DFT results

[TM] strontium platinum silicide SrPt3Si2 [P6/mmm, No. 191]: cell volume per atom = 17.3 Å3/atom
[SevenNet-0 (machine-learned potential)] Cd4Hg2S3Se3 [P3m1, No. 156]: cell volume per atom = 28.4 Å3/atom
[BEEF-vdW] Li4NiZn3 intermetallic [P4/mmm, No. 123]: cell volume per atom = 14.2 Å3/atom
[DFT (PBEsol)] yttrium copper sulfide YCuS2 [P3m1, No. 156]: cell volume per atom = 19.5 Å3/atom; vs lab value: YCuS2 (Pnma): volume = 21.06 Å³/atom (diffraction)
[r2SCAN meta-GGA] IrAgCu2 intermetallic [P4/mmm, No. 123], pressurized to 10 GPa: cell volume per atom = 13.0 Å3/atom
[BEEF-vdW] HgAlPSe [R3m]: cell volume per atom = 25.1 Å3/atom
[PET-OMat-S (machine-learned potential)] silver zinc iodide AgZn2I5 [P1, No. 1]: cell volume per atom = 43.8 Å3/atom
[PBE0] sodium bismuth titanium oxide NaBiTi2O6 [P4mm, No. 99]: cell volume per atom = 12.8 Å3/atom